{"formula": "Ba2ZnBi2", "sg": "Ibam", "xc": "SevenNet-l3i5 (machine-learned potential)", "volume [Å³ per atom]": 38.9, "expt.": "volume = 36.96 Å³/atom (200 K, diffraction)"}
{"formula": "Pb3SeTe2", "sg": "Cmmm", "case": "at 8 GPa", "xc": "PET-OMat-S (machine-learned potential)", "volume [Å³ per atom]": 26.4}
{"formula": "MgSn4N5", "sg": "Immm", "xc": "PET-MAD-S 1.6 (machine-learned potential)", "formation energy [eV per atom]": 0.18}
{"formula": "Cs₂InF₅", "sg": "P4/mmm, tetragonal", "case": "biaxially strained by -0.75% in the (001) plane", "xc": "RS-DDH", "computed smallest direct gap [eV]": 9.801}
{"formula": "TlCoCl₃", "sg": "P6₃/mmc, hexagonal", "case": "AFM ↑↑↓↓", "xc": "AM05", "largest spin moment on one atom [μB]": 2.367, "energy relative to the parallel start [meV per Co atom]": 32.20}
{"formula": "Tl₂SnH₅F", "sg": "I4mm, tetragonal", "xc": "DFT-PBEsol", "volume [Å³ per atom]": 15.3}
{"formula": "Zn₂InSb₂", "sg": "I4/mmm, tetragonal", "xc": "MACE-MPA-0 (machine-learned potential)", "volume [Å³ per atom]": 25.7}
{"formula": "Sr3Ga", "sg": "P4/mmm", "xc": "DFT-r2SCAN", "volume [Å³ per atom]": 41.8}
{"formula": "Hf₂Ti₂Al₃", "sg": "P6/mmm, hexagonal", "case": "uniaxial strain ε = +3% along [11̄00]", "xc": "SCAN+rVV10", "volume [Å³ per atom]": 17.6}
{"formula": "Nb₂PdSe₄", "sg": "C2/m, monoclinic", "case": "in the unit cell of Nb₂PdTe₄", "xc": "DFT-HSE06", "remark": "doubtful: a control may not isolate what it is meant to, or may not be quite as described", "density of states within about 0.2 eV of the Fermi level [states/eV per atom]": 0.161}
{"formula": "BeCd5S4Te2", "sg": "P3m1", "xc": "MACE-MPA-0 (machine-learned potential)", "remark": "without LO-TO splitting", "highest zone-center phonon [cm⁻¹]": 470}
{"formula": "Fe₆GaTl", "sg": "P4/mmm, tetragonal", "xc": "DFT-HSE06", "remark": "doubtful: it relaxed to a cell whose proportions differ from the given one's by over 8%", "elastic constant C13 [GPa]": 102.6, "elastic constant C33 [GPa]": 139.8, "elastic constant C44 [GPa]": 63.37, "largest spin moment on one atom [μB]": 3.175, "Poisson's ratio (Hill average)": 0.332}
{"formula": "HfGe₂", "sg": "Cmcm, orthorhombic", "xc": "M06-SX", "computed band gap [eV]": 0.00, "expt.": "band gap = 0 eV (a metal, no gap)"}
{"formula": "ZrTaAu₈", "sg": "Cmmm, orthorhombic", "xc": "DFT (LDA)", "density of states within about 0.2 eV of the Fermi level [states/eV per atom]": 0.480}
{"formula": "K₂FeFCl₄", "sg": "P4/mmm, tetragonal", "xc": "DFT-r2SCAN", "remark": "not the ground state; doubtful", "electron effective mass [electron masses]": 8.86}
{"formula": "CuZnAlSe₃", "sg": "Cm, monoclinic", "xc": "DFT (LDA)", "computed smallest direct gap [eV]": 0.403}
{"formula": "RbNaAg₂Te₂", "sg": "P3̄m1, trigonal", "xc": "DFT-HSE06", "computed smallest direct gap [eV]": 1.270}
{"formula": "Ca2PbCl6", "sg": "P-31m", "case": "P-31m order with 33% unlike pairs", "xc": "DFT (LDA)", "remark": "doubtful: it includes the strain energy of another functional's geometry", "energy relative to the P-31m order with 67% unlike pairs [meV/atom]": 4.179}
{"formula": "Ba₂ZnF₆", "sg": "I4/mmm, tetragonal", "xc": "DFT (LDA)", "volume [Å³ per atom]": 14.1}
{"formula": "CH₄N₂S", "sg": "Pmc2₁, orthorhombic", "xc": "evGW0@r2SCAN", "computed band gap [eV]": 6.34}
{"formula": "Lu₈AsP₃Sb₄", "sg": "I4/mmm, tetragonal", "xc": "HSE03", "density of states within about 0.4 eV of the Fermi level [states/eV per atom]": 0.092}
{"formula": "Fe₄Ir", "sg": "I4/m, tetragonal", "xc": "DFT-PBEsol", "remark": "doubtful", "magnetocrystalline anisotropy (positive for an easy axis) [meV/atom]": 0.576, "magnetocrystalline anisotropy per volume (positive for an easy axis) [MJ/m³]": 7.825}
{"formula": "CoFe₃Ni₄", "sg": "P4/mmm, tetragonal", "case": "[100], [001] shear strain component = +3%", "xc": "DFT-PBEsol", "magnetic moment [μB per atom]": 1.47}
{"formula": "Ca₂ScBiO₆", "sg": "Fm3̄m, cubic", "xc": "MS-PBEl", "formation energy [eV per atom]": -2.23}
{"formula": "Sm₂CrMoO₈", "sg": "I4̄m2, tetragonal", "case": "uniaxial strain ε = +1.5% along [001]", "xc": "DFT-HSE06", "largest spin moment on one atom [μB]": 4.960}
{"formula": "Fe₂As₂N₃Br₃", "sg": "P1, triclinic", "xc": "TPSSh", "computed smallest direct gap [eV]": 1.165, "largest spin moment on one atom [μB]": 3.501}
{"formula": "cotunnite HfO2", "sg": "Pnma", "xc": "PBE0-1/3", "computed band gap [eV]": 6.44, "expt.": "HfO2 (monoclinic, P21/c): band gap = 6.0 eV (approximate)"}
{"formula": "LiLuF₄", "sg": "P2/c, monoclinic", "xc": "DFT-r2SCAN", "remark": "doubtful: it includes the strain energy of another functional's geometry", "energy relative to the I41/a structure [meV/atom]": 18.82}
{"formula": "SiO₂", "sg": "I4₁/amd, tetragonal", "case": "uniaxial strain ε = -1% along [100]", "xc": "DFT-r2SCAN", "volume [Å³ per atom]": 19.9, "expt.": "unstrained SiO2 (P3221): volume = 12.57 Å³/atom (diffraction)"}
{"formula": "C₈H₁₄O₄", "sg": "P1, triclinic", "case": "1.5 GPa", "xc": "MN12-SX", "computed smallest direct gap [eV]": 6.970}
{"formula": "Bi₃SbSe₂Te₄", "sg": "Pm, monoclinic", "xc": "HSE06+D3", "lattice constant a [Å]": 7.390, "lattice constant b [Å]": 4.261, "lattice constant c [Å]": 10.48, "density [g/cm³]": 7.333, "mean distance to the nearest neighbour [Å]": 2.993, "β of the conventional cell [°]": 103.6}
{"formula": "VNi₂Ga", "sg": "P4/mmm, tetragonal", "xc": "MACE-MPA-0 (machine-learned potential)", "elastic constant C44 [GPa]": 100.4, "Poisson's ratio (Hill average)": 0.327, "longitudinal speed of sound in a polycrystal [km/s]": 5.580, "transverse speed of sound in a polycrystal [km/s]": 2.830, "elastic Debye temperature [K]": 410.5}